[SOGGA11] tetragonal Ag8Al (No. 139) (remark: doubtful): density of states within about 0.2 eV of the Fermi level = 0.328 states/eV per atom
[HSE06 hybrid DFT] ZrTiSe2Te2 (P-3m1) (remark: doubtful: it includes the strain energy of another functional's geometry): formation energy = -1.12 eV per atom
[rVV10] triclinic C2H6N10O2 (No. 2), at 4.5 GPa: volume = 7.8 Å³ per atom; vs experimental value: C2H6N10O2 (P-1) at ambient pressure: volume 8.77 Å³/atom (298 K, diffraction)
[r2SCAN meta-GGA] Hg2Mg5S4Se3 (R3m): lattice constant a = 4.143 Å, lattice constant c = 70.89 Å, density = 4.198 g/cm³, mean distance to the nearest neighbour = 2.511 Å
[PET-OMat-S (machine-learned potential)] hexagonal Mn5Ni (No. 189): formation energy = -0.03 eV per atom
[PET-OMat-S (machine-learned potential)] Ag9Cu (C2/m): shear modulus (Hill average) = 22.46 GPa, Young's modulus (Hill average) = 62.19 GPa, Poisson's ratio (Hill average) = 0.384, longitudinal speed of sound in a polycrystal = 3.468 km/s, transverse speed of sound in a polycrystal = 1.503 km/s, elastic Debye temperature = 195.5 K
[r2SCAN meta-GGA] Ga7As6Sb (R3m), +2% biaxial strain in the (0001) plane: strain normal to the (0001) plane = -0.822 %
[r2SCAN meta-GGA] TaW3Co8 (P-4m2): volume = 12.5 Å³ per atom
[HSEsol] monoclinic C12H8AgN5O3 (No. 5): calculated smallest direct gap = 3.099 eV
[r2SCAN meta-GGA] orthorhombic In4NSb3 (No. 23), at 4 GPa (remark: doubtful: the k-mesh, or the interpolation on it, may be too coarse): density of states within about 0.2 eV of the Fermi level = 0.399 states/eV per atom
[DFT (PBEsol)] rhombohedral CdGa4P4S (No. 160) (remark: without LO-TO splitting): highest zone-center phonon = 376 cm⁻¹
[rev-vdW-DF2] monoclinic SnMo3SSe7 (No. 6), on the lattice of VMo3SSe7: density of states within about 0.4 eV of the Fermi level = 0.238 states/eV per atom
[HSEsol] monoclinic Ca3MgMo4O16 (No. 5): calculated band gap = 4.10 eV
[r2SCAN meta-GGA] Mn2CoPt2Pd3 (Amm2), on the lattice of Mn2CoPt2Ni3: calculated band gap = 0.00 eV
[HSE06 hybrid DFT] tetragonal Ta4HfW5 (No. 123): volume = 17.1 Å³ per atom
[r2SCAN meta-GGA] CaPdCu (Imma) (remark: doubtful: it includes the strain energy of another functional's geometry): formation energy = -0.48 eV per atom